- As1 Cr2 in P4/nmm, -1% (001) biaxial strain: DFT (LDA) DOS within ~0.4 eV of EF 0.978 states/eV per atom, largest atomic spin magnetic moment 0.892 μB, strain energy 3.113 meV/atom, mean in-plane stress σ∥ (positive = tensile) -4.228 GPa; vs measured: As1 Cr2 (P4/nmm): ordered moment 1.34 μB (for Cr, the larger of two sites' moments, by neutron diffraction, on single crystals and powders)
- ordered Mg0.5Zn0.5O in P-4m2, under an applied pressure of 12 GPa: SevenNet-0+D3(BJ) (machine-learned potential) average volume per atom 11.1 Å³ per atom
- Au1 Mn1 Sb1 in P4/nmm: PET-OMat-S (machine-learned potential) average volume per atom 22.1 Å³ per atom; vs measured: Au1 Mn1 Sb1 (F-43m): volume 21.58 Å³/atom (diffraction)
- Ag2ClI in R-3m: MACE-MPA-0 (machine-learned potential) Voigt–Reuss–Hill shear modulus 5.74 GPa, modulus of elasticity (Hill average) 16.35 GPa, elastic stiffness constant C11 46.97 GPa, elastic stiffness constant C12 32.95 GPa, elastic stiffness constant C13 28.77 GPa, elastic stiffness constant C33 43.69 GPa
- Sc2AlGaO6 in R3, +1.2% biaxial strain in the (0001) plane: DFT-HSE06 calculated band gap 5.93 eV
- Ga1 In2 P2 Sb1 in P3m1, sheared by +4.5% between the [0001] and [11-20] axes: PET-MAD-S 1.6+D3(BJ) (machine-learned potential) strain energy 3.886 meV/atom, shearing stress (τ) 1.082 GPa
- Mg1 O4 Sn1 Zn2 in Pm: MACE-MPA-0 (machine-learned potential) average volume per atom 14.1 Å³ per atom
- BST 50/50 in Pm, +1.2% (001) biaxial strain: rigid-ion Morse (force field) (remark: doubtful) average volume per atom 12.6 Å³ per atom
- La5 O9 Y1 in P3m1: MACE-MPA-0 (machine-learned potential) elastic stiffness constant C44 57.84 GPa, Poisson's ratio (Voigt–Reuss–Hill average) 0.383, longitudinal sound velocity vl (polycrystalline) 4.807 km s⁻¹, shear sound speed (polycrystalline) 2.095 km s⁻¹, Debye temperature derived from elastic moduli 279.0 K
- C2 Si1 Ti2 W1 in P6_3mc: DFT-PBE calculated band gap 0.00 eV
- Ge1 Hf3 O8 in P312: PET-OMAD-S+D3(BJ) (machine-learned potential) average volume per atom 26.2 Å³ per atom
- alpha-Sr2VO4 in I4/mmm: DFT-r2SCAN ρ 5.243 g/cm3, average nearest-neighbour interatomic distance 2.100 angstrom, length of lattice vector a 3.801 angstrom, unit-cell edge length c 12.72 angstrom, average V-site bond length (6 nearest neighbors) 1.935 angstrom; vs measured: a = 3.834, c = 12.587 Å (diffraction)
- B1 In1 N4 Sc2 in Cm, +1.5% (010) biaxial strain: DFT-PBEsol (remark: doubtful) average electronic part of the relative permittivity 8.364, directionally averaged long-wavelength refractive index 2.892
- rutile SnO2 in P42/mnm, -0.75% biaxial strain in the (110) plane: DFT-PBEsol average electron effective mass 0.19 mₑ; vs measured: unstrained SnO2 (P42/mnm): electron mass 0.3 m_e (density-of-states)
- platinum in Fm-3m: DFT-PBEsol DOS within ~0.2 eV of EF 1.787 states/eV per atom, average Fermi velocity 4.305 10⁵ m/s, Voigt–Reuss–Hill shear modulus 67.88 GPa, elastic stiffness constant C12 254.8 GPa, elastic stiffness constant C44 80.51 GPa; vs measured: shear modulus 60.4 GPa (polycrystal), C12 251 GPa (fcc), C44 77 GPa (extrapolated to 0 K)
- O6 Ti1 Y3 in P-62m, +1% (0001) biaxial strain: DFT-r2SCAN length of lattice vector a 6.897 angstrom, unit-cell edge length c 4.205 angstrom, ρ 3.936 g/cm3, average nearest-neighbour interatomic distance 2.067 angstrom, distance from titanium to the closest atom in its first coordination shell 1.898 angstrom, maximum first-shell bond length around titanium 2.103 angstrom
- ordered Mg0.5Cd0.5I2, two-dimensional structure: DFT-PBEsol length of lattice vector a 4.175 angstrom, lattice constant b 7.235 angstrom, average nearest-neighbour interatomic distance 2.925 angstrom, thickness d from the bottommost to the topmost atom 3.395 angstrom
- Cu3 Sn1 in P6_3/mmc, +1.5% axial strain in the [1-100] direction: DFT-r2SCAN (remark: doubtful: the k-mesh, or the interpolation on it, may be too coarse) strain energy 0.481 meV/atom
- Au1 In3 in I4/mmm: WC (remark: doubtful: it includes the strain energy of another functional's geometry) formation energy -0.03 eV per atom
- Hf1 Nb1 O6 Sr2 in Pmmm: DFT-r2SCAN formation energy -3.41 eV per atom
- Al2 Ga1 In1 O6 in P-6m2: MACE-MPA-0+D3(BJ) (machine-learned potential) (remark: without LO-TO splitting) maximum zone-center phonon frequency (no LO-TO splitting) 845 cm^-1
- Zr2TiNiSi4 in Pm, -2% uniaxial strain along [010]: DFT-r2SCAN average volume per atom 15.3 Å³ per atom
- orthorhombic barium titanium oxide, (100) in-plane biaxial strain of +2.4%, no out-of-plane cell relaxation: DFT-r2SCAN strain energy 8.456 meV/atom, mean in-plane stress σ∥ (positive = tensile) 4.420 GPa
- Co1 Ni2 Sn6 in I4/mmm: r2SCAN+rVV10 DOS within ~0.2 eV of EF 0.354 states/eV per atom